First-principles data

When ThNi2Si2 [I4/mmm, No. 139] is calculated with r2SCAN, the volume per atom is 16 Å3/atom. When ThNi2Si2 (I4/mmm) is measured, the volume is 15.87 Å³/atom (diffraction).
When BaZnCl4 [Pnna, No. 52] is calculated with r2SCAN+rVV10, the volume per atom is 28 Å3/atom. Measurements on BaZnCl4 (Pbcn) find a volume of 28.37 Å³/atom (diffraction).
When Na2PbSeBr2 [I4/mmm, No. 139] is calculated with optB86b-vdW, the formation energy is -1.2 eV/atom.
When Zn2(NH2)F3 [P21/m, No. 11] is calculated with r2SCAN, of the electrons alone, at long wavelengths, the refractive index anisotropy (Δn) is 0.111 and the refractive index is 1.575.
We ran r2SCAN on Ho2O2(CN2) [P-3m1, No. 164] (remark: 4f moments left out) and found that its magnetic moment per atom is 0.0 μ_B/atom.
When Bi(BF4)F2 [P1, No. 1] is calculated with r2SCAN, the formation energy is -2.8 eV/atom.
When CsCl-type iron monosilicide is calculated with r2SCAN, the ρ_ph(300 K) along the best-conducting direction (r2SCAN) is 12.37 micro-ohm cm, the ρ_max/ρ_min over crystal directions in r2SCAN is 1, the phonon contribution to the resistivity at 77 K (Ziman formula, r2SCAN meta-GGA) is 1.91 micro-ohm cm, the phonon-limited (1/ρ)(dρ/dT) at room temperature from r2SCAN is 0.38 % per K, the Drude relaxation time at room temperature (r2SCAN) is 79.1 fs and the unscreened plasma frequency ω_p from the r²SCAN functional is 2.24 eV.
When Sn2IF3 [Cmcm, No. 63] is calculated with HSE06, the calculated VBM–CBM gap is 3.1 eV.
When 3R-NbSe2 [R3m] (wavelength: 633, thickness: 10) is calculated with r2SCAN, the smallest principal value of ħω_p is 0.89 eV, the transparency bandwidth above the lowest plasmon energy is 0.41 eV, the reflectivity at 633 nm is 29 %, the plasmonic figure of merit −ε′/ε″ at 633 nm is 0.00, the CIELAB lightness is 65 and the a* (redness/greenness) is 1.
When MgNi3Be2 [P6/mmm, No. 191] is calculated with r2SCAN, the theoretical density is 5.38 g cm⁻³, the atomization energy per atom is 4.08 eV/atom and the DOS at E_F is 0.388 per eV per atom.
We ran r2SCAN+rVV10 on AcAuSb2 [P4/nmm] and found that its theoretical density is 9.89 g cm⁻³, its energy above the lowest-energy combination of other phases is 55 meV/atom, its atomization energy per atom is 4.12 eV/atom and its DOS at E_F is 0.25 per eV per atom.
We ran r2SCAN on ReBeGa2 [I4/mmm, No. 139] and found that its theoretical density is 10.66 g cm⁻³, its energy above the lowest-energy combination of other phases is 274 meV/atom, its atomization energy per atom is 4.22 eV/atom and its DOS at E_F is 0.24 per eV per atom.
When AgWO3(OH)·H2O [P21, No. 4] is calculated with at 0 K, r2SCAN+rVV10, the largest clamped electro-optic coefficient is 17.62 pm/V, the clamped (n³r)_max is 157.0 pm/V and the max. n³r^S/ε (ε parallel to the field) is 11.97 pm/V.
We ran r2SCAN on ThBiSb [I4/mmm, No. 139] and found that its ρ_ph(300 K) along the best-conducting direction (r2SCAN) is 14.32 micro-ohm cm, its ρ_max/ρ_min over crystal directions in r2SCAN is 1.58, its phonon contribution to the resistivity at 77 K (Ziman formula, r2SCAN meta-GGA) is 3.42 micro-ohm cm, its phonon-limited (1/ρ)(dρ/dT) at room temperature from r2SCAN is 0.34 % per K, its Drude transport lifetime τ_tr at room temperature is 14.7 fs and its unscreened plasma frequency ω_p from the r²SCAN functional is 4.52 eV.
When LiScCu2 [Fm-3m] (wavelength: 633, thickness: 10) is calculated with PBE, the smallest principal value of ħω_p is 5.77 eV, the reflectivity at 633 nm is 52 %, the plasmonic figure of merit −ε′/ε″ at 633 nm is 0.62, the CIELAB lightness is 74, the a* (redness/greenness) is 1 and the CIELAB b* is 0.00.
We ran r2SCAN on Li2Ca2(CO3)3 [C2, No. 5] and found that its volume per atom is 11 Å3/atom.
We ran r2SCAN on Na2CdSn [P63/mmc] and found that its theoretical density is 4.23 g cm⁻³, its energy above the lowest-energy combination of other phases is -62 meV/atom, its atomization energy per atom is 1.90 eV/atom and its DOS at E_F is 0.06 per eV per atom.
When CsWO3(OH) [P21/c] is calculated with HSE06, the calculated VBM–CBM gap is 5.0 eV.
We ran r2SCAN+rVV10 on rubidium tin bromide [R3c, No. 161] and found that its magnetic moment per atom is 0.0 μ_B/atom.
When AgCdScI6 [P312, No. 149] is calculated with DD-r2SCANH with spin-orbit coupling, the minimum direct energy gap less the fundamental gap with the dielectric-dependent hybrid DD-r²SCANH is 0.50 eV.
When Ba3PbS4 [I4/mmm, No. 139] is calculated with HSE06, the calculated smallest valence-to-conduction band separation at the same k-point is 2.61 eV.
We ran r2SCAN+rVV10 on Ag2Te3 [P21212, No. 18] (remark: without LO-TO splitting) and found that its maximum zone-center phonon frequency (no LO-TO splitting) is 161 cm⁻¹.
When HgBeS2 [I-42d, No. 122] is calculated with r2SCAN, the theoretical density is 5.91 g cm⁻³, the energy above the lowest-energy combination of other phases is 45 meV/atom and the atomization energy per atom is 3.23 eV/atom.
We ran r2SCAN+rVV10, from the optical spectrum on Zr2InN [P63/mmc, No. 194] and found that its Drude plasma energy ħω_p is 3.75 eV.
When BaPtS2 [Cmcm, No. 63] is calculated with r2SCAN+rVV10, the volume per atom is 25 Å3/atom.
We ran r2SCAN on TlPb2SbTe4 [Cmmm] and found that its optical permittivity ε_opt is 26.86.
We ran r2SCAN on Th2IrGe2 [C2/m] and found that its DOS at E_F is 0.513 per eV per atom.
When Li3WO3N [R3m, No. 160] is calculated with r2SCAN, the volume per atom is 11 Å3/atom.
When TlAcTe2 [P63/mmc, No. 194] is calculated with r2SCAN+rVV10, the lowest optical phonon frequency at Γ is 26 cm⁻¹ and the maximum phonon frequency ω_max is 139 cm⁻¹.
When LaPtAs [I41md, No. 109] is calculated with r2SCAN, the volume per atom is 23 Å3/atom.
When InCrS3 [R3c] is calculated with r2SCAN, the hole effective mass in the heaviest direction is 2.56 mₑ, the splitting between the top two valence bands at the VBM is 0.28 eV, the minimum energy separation to the next conduction band for states near the CBM is 0.49 eV and the minimum energy spacing between the highest and second-highest valence bands near the band edge is 0.01 eV.
When LiAs3O4Cl2 [P21, No. 4] is calculated with r2SCAN+rVV10, the magnetic moment per atom is 0.0 μ_B/atom.